Q: What does DFT (r2SCAN) give for the (001) facet of face-centered cubic titanium (18.3 Å film)?
A: The D(E) averaged from about 0.2 eV below to about 0.2 eV above E<sub>F</sub> is 1.799 states/eV per atom.

Q: What does r2SCAN+D3(BJ) give for WMoSe<sub>4</sub> (space group C2/m, monoclinic)?
A: The unit-cell edge length a is 26.68 Å, the b lattice parameter is 3.302 Å, the cell parameter along the c axis is 5.719 Å, the volumetric mass density is 8.039 g/cm3, the mean NN distance is 2.526 Å and the angle between the a and c axes of the conventional cell is 102.4 °.

Q: What does DFT-LDA give for the (100) facet of In<sub>3</sub>Al<sub>2</sub>As<sub>5</sub> (space group Imm2, orthorhombic) (4.2 Å film)?
A: The IP is 5.5 eV.

Q: What does hybrid DFT (HSE06) give for a (110) slab of aluminum arsenide (AlAs) (about 14 Å thick, with Sb for the outermost As)?
A: The calculated band gap is 1.0 eV.

Task: estimate the DFT (PBE) result for a tungsten substitutional on molybdenum (WMo) in NbMoN<sub>2</sub> (space group P-3m1, trigonal) (1 in 8).
Answer: D(E) averaged from about 0.4 eV below to about 0.4 eV above E<sub>F</sub> 0.443 states/eV per atom

Task: estimate the SevenNet-l3i5 (machine-learned potential) result for L12 lanthanum tristannide.
Answer: formation energy -0.6 eV per atom
In experiments on it, the formation enthalpy is -60.6 kcal/mol, or -0.657 eV/atom (AuCu3 type).

Task: estimate the optB86b-vdW result for a (001) slab of CuZr<sub>2</sub> (about 11 Å thick, with Ti for the outermost Zr).
Answer: net magnetization 0.5 μB per atom

Q: What does r2SCAN+D3(BJ) give for a neutral Hf vacancy in HfSnPtSe6 (space group P3m1) (36-atom cell, from the pure elements)?
A: The formation enthalpy is 7.5 eV.

Task: estimate the DFT (PBE) result for Mg4ZnO5 (space group Immm).
Answer: bulk modulus 155 GPa

Q: What does DFT (PBE) give for the (0001) facet of Co<sub>2</sub>AlSi<sub>2</sub> (space group P-3m1, trigonal) (9.3 Å film)?
A: The specific surface energy is 1.6 J/m².

Task: estimate the DFT (PBE) result for the (110) facet of CoNiGeSi (space group Pmm2, orthorhombic) (9.0 Å film).
Answer: D(E) averaged from about 0.2 eV below to about 0.2 eV above E<sub>F</sub> 0.639 states/eV per atom

Q: What does DFT (PBEsol) give for a neutral interstitial boron atom (B<sub>i</sub>) in ZrMo<sub>2</sub> Laves phase (24-atom cell, Zr-rich)?
A: The formation enthalpy is 1.3 eV.

Task: estimate the DFT (PBEsol) result for the (100) facet of Mn<sub>2</sub>RuGe (space group Ama2, orthorhombic) (4.1 Å film).
Answer: D(E) averaged from about 0.2 eV below to about 0.2 eV above E<sub>F</sub> 1.010 states/eV per atom, spin polarization around the Fermi energy -7.25 % and maximum spin magnetic moment on a single atom 2.746 Bohr magnetons

Q: What does PBE+D3(BJ) give for a neutral S vacancy (next to 3 Nb) in NbMoSe2S2 (space group P3m1) (24-atom cell)?
A: The average outward displacement of the defect's nearest neighbors is 0.135 Å and the largest host-atom relaxation distance is 0.217 Å.

Task: estimate the DFT (PBEsol) result for RuNiSi2 (space group Pmn21).
Answer: formation energy -0.7 eV per atom

Q: What does DFT (PBE) give for La3Y3Ta2O14 (space group Pm)?
A: The harmonic mean of the directional hole effective masses is 1.936 m0.

Q: What does MACE-MPA-0 (machine-learned potential) give for Sn<sub>3</sub>GeSi<sub>8</sub> (space group Cm, monoclinic)?
A: The V/N is 24 Å³ per atom.

Task: estimate the MACE-MPA-0 (machine-learned potential) result for Pb₆SeSTe₄ (space group Cmmm).
Answer: isotropic shear modulus μ (Hill approximation) 19.63 GPa, VRH Young's modulus 50.35 GPa, highest Gamma-point phonon wavenumber of the calculated cell 181.1 cm-1, Poisson's ratio from the Hill-averaged bulk and shear moduli 0.282, speed of sound (longitudinal, polycrystalline) 2.890 km/s and v<sub>t</sub> (polycrystal) 1.591 km/s

Q: What does DFT-LDA give for the (111) facet of Al<sub>3</sub>Co (space group Pm-3m, cubic) (4.3 Å film)?
A: The work function φ is 4.7 eV.

Q: What does PBE+D3(BJ) give for a 2D slab of 3R-tantalum diselenide (space group R3m, rhombohedral) (1 layer)?
A: The work function φ is 5.4 eV.
In experiments on TaSe2 (P63/mmc), the work function is 5.5 eV (film, 4 layers, in-situ ultraviolet photoemission).

Task: estimate the DFT (r2SCAN) result for the (110) facet of γ-copper(I) chloride (9.4 Å film).
Answer: specific surface energy 0.1 J/m²

Q: What does WC give for low-cristobalite gallium phosphate (remark: doubtful: it includes the strain energy of another functional's geometry)?
A: The formation energy is -2.2 eV per atom.
As measured, GaPO4 (trigonal, P3121) has a formation enthalpy of -1413 kJ/mol.

Q: What does optB86b-vdW give for neutral interstitial zinc (Zn<sub>i</sub>) in MgCd<sub>2</sub>ZnS<sub>2</sub>O<sub>2</sub> (space group Amm2, orthorhombic) (32-atom cell, from the pure elements) (remark: doubtful: it includes the strain energy of another functional's geometry)?
A: The formation enthalpy is 1.7 eV.

Task: estimate the DFT-LDA result for Mg<sub>4</sub>Ti<sub>2</sub>SiGeO<sub>12</sub> (space group R3, rhombohedral).
Answer: electron effective mass m* 1.38 m0